{"compound": "ordered ReS0.75Se1.25", "space_group": "P3m1", "method": "PBEsol+SOC", "density of states within about 0.4 eV of the Fermi level [states/eV per atom]": 0.823}
{"compound": "calcite-type cadmium carbonate", "method": "M08-HX", "calculated band gap [eV]": 8.1}
{"compound": "Sn2HfS6", "space_group": "P-3m1", "system": "on the lattice of HfSn2Se6", "method": "rev-vdW-DF2", "remark": "without LO-TO splitting", "highest zone-center phonon frequency [cm-1]": 314}
{"compound": "In2Ga2NP2As", "space_group": "Pmm2", "method": "LDA", "density of states within about 0.4 eV of the Fermi level [states/eV per atom]": 0.046, "energy of mixing from In4NP2As and Ga4NP2As in the Pmm2 structure [meV/atom]": 43.67}
{"compound": "Pt3SnZrSe10", "space_group": "P3m1", "system": "at 6 GPa", "method": "LDA", "volume [Å³/atom]": 20}
{"compound": "VNb2W3", "space_group": "P4/mmm", "method": "PBEsol", "lowest optical phonon at the zone centre (negative if imaginary) [cm⁻¹]": 72.03}
{"compound": "CuPt3Mn2", "space_group": "P4/mmm", "method": "r2SCAN", "formation energy [eV/atom]": -0.6}
{"compound": "PdIn", "space_group": "R-3m", "method": "PBEsol", "density of states within about 0.2 eV of the Fermi level [states/eV per atom]": 0.371, "mean Fermi velocity [10⁵ m/s]": 8.484, "Drude plasma energy (mean over directions) [eV]": 6.998, "Drude plasma energy (in the basal plane) [eV]": 6.224, "Drude plasma energy (along c) [eV]": 8.335, "resistivity times mean free path, ρλ (mean over directions) [10⁻¹⁶ Ω m²]": 10.36}
{"compound": "GaCu3Hf2", "space_group": "R-3m", "method": "LDA", "net magnetic moment [μB/atom]": 0.0}
{"compound": "Au (gold)", "space_group": "R-3m", "method": "PBEsol", "bulk modulus [GPa]": 174, "observed": "Au (fcc, Fm-3m): bulk modulus = 173 GPa"}
{"compound": "SnCu4Sb", "space_group": "P4/mmm", "method": "PBEsol", "remark": "without LO-TO splitting", "highest zone-center phonon frequency [cm-1]": 209}
{"compound": "Al3InN3As", "space_group": "R3m", "method": "optB86b-vdW", "density of states within about 0.2 eV of the Fermi level [states/eV per atom]": 0.137}
{"compound": "CdZn2MgCa", "space_group": "I-4m2", "method": "PBEsol", "formation energy [eV/atom]": -0.2}
{"compound": "PbSn2Si5", "space_group": "P-42m", "system": "-1.5% uniaxial strain along [001]", "method": "r2SCAN", "remark": "without LO-TO splitting", "highest zone-center phonon frequency [cm-1]": 427}
{"compound": "ZnPt3V2", "space_group": "P4/mmm", "method": "HSE06", "bulk modulus [GPa]": 238}
{"compound": "ordered Cd0.5Zn0.5SnSb2", "space_group": "I-4", "system": "at 4.5 GPa", "method": "PET-OMat-S (machine-learned potential)", "lowest optical phonon at the zone centre (negative if imaginary) [cm⁻¹]": 15.89}
{"compound": "ZnNaAs", "space_group": "P4/nmm", "method": "PBEsol", "calculated smallest direct gap [eV]": 0.417}
{"compound": "SnCu3", "space_group": "P63/mmc", "system": "+2% biaxial strain in the (0001) plane", "method": "r²SCAN+SOC", "density of states within about 0.2 eV of the Fermi level [states/eV per atom]": 0.277, "mean in-plane stress, positive in tension [GPa]": 3.076}
{"compound": "Zr2VS3Se3", "space_group": "P3m1", "method": "TASK", "net magnetic moment [μB/atom]": 0.1}
{"compound": "Hf2GeS4Se2", "space_group": "Cm", "method": "HSE06+D3(BJ)", "remark": "without LO-TO splitting", "highest zone-center phonon frequency [cm-1]": 369}
{"compound": "ordered Sc0.5In0.25Al0.25N", "space_group": "R3m", "method": "optB88-vdW", "hole mass (harmonic mean over directions) [m_e]": 0.623}
{"compound": "ordered Mg0.25Zn0.75S0.75Te0.25", "space_group": "P3m1", "system": "on the lattice of CdZn3S3Te", "method": "HSE06", "calculated smallest direct gap [eV]": 0.965}
{"compound": "LiKGeF6", "space_group": "P312", "method": "PET-MAD-S 1.6 (machine-learned potential)", "shear modulus (Hill average) [GPa]": 17.19, "Young's modulus (Hill average) [GPa]": 44.00, "elastic constant C11 [GPa]": 61.37, "elastic constant C12 [GPa]": 22.84, "elastic constant C13 [GPa]": 20.15, "elastic constant C33 [GPa]": 52.15}
{"compound": "GaCuRhTi", "space_group": "F-43m", "system": "-2.4% biaxial strain in the (111) plane", "method": "HSE06", "density of states within about 0.2 eV of the Fermi level [states/eV per atom]": 0.595, "mean Fermi velocity [10⁵ m/s]": 3.829, "energy relative to the unstrained cell [meV/atom]": 15.18, "mean in-plane stress, positive in tension [GPa]": -7.751}
{"compound": "ordered Cs0.5Rb0.5GaO2", "space_group": "I-4", "method": "r²SCAN+D4", "volume [Å³/atom]": 17}
{"compound": "α-nitrogen", "space_group": "Pa-3", "system": "at 3 GPa", "method": "HSE06+D3", "remark": "doubtful: the result may have an error that comes from the set-up or the analysis", "lowest optical phonon at the zone centre (negative if imaginary) [cm⁻¹]": 23.71}
{"compound": "ZnP2 (zinc diphosphide)", "space_group": "P63/mmc", "method": "HSE06", "volume [Å³/atom]": 16, "observed": "ZnP2 (P41212): volume = 19.99 Å³/atom (diffraction)"}
{"compound": "Hf2MgC", "space_group": "R3m", "method": "PBEsol", "bulk modulus [GPa]": 102}
{"compound": "CuAuZr4", "space_group": "Cmmm", "method": "PBEsol", "bulk modulus [GPa]": 126}
{"compound": "AlPt2MgCd", "space_group": "I-4m2", "method": "SevenNet-0 (machine-learned potential)", "lowest optical phonon at the zone centre (negative if imaginary) [cm⁻¹]": 38.03}
{"compound": "Si3C", "space_group": "P-4m2", "method": "PBEsol+D3(BJ)", "density of states within about 0.2 eV of the Fermi level [states/eV per atom]": 0.171, "mean Fermi velocity [10⁵ m/s]": 4.388, "Drude plasma energy (mean over directions) [eV]": 2.389, "Drude plasma energy (in the basal plane) [eV]": 2.608, "resistivity times mean free path, ρλ (mean over directions) [10⁻¹⁶ Ω m²]": 42.11, "resistivity times mean free path, ρλ (in the basal plane) [10⁻¹⁶ Ω m²]": 34.98}
{"compound": "ordered Hf0.2Zr0.8", "space_group": "Immm", "system": "+2% biaxial strain in the (010) plane", "method": "PET-MAD-S 1.6 (machine-learned potential)", "energy relative to the unstrained cell [meV/atom]": 10.81, "mean in-plane stress, positive in tension [GPa]": 3.622}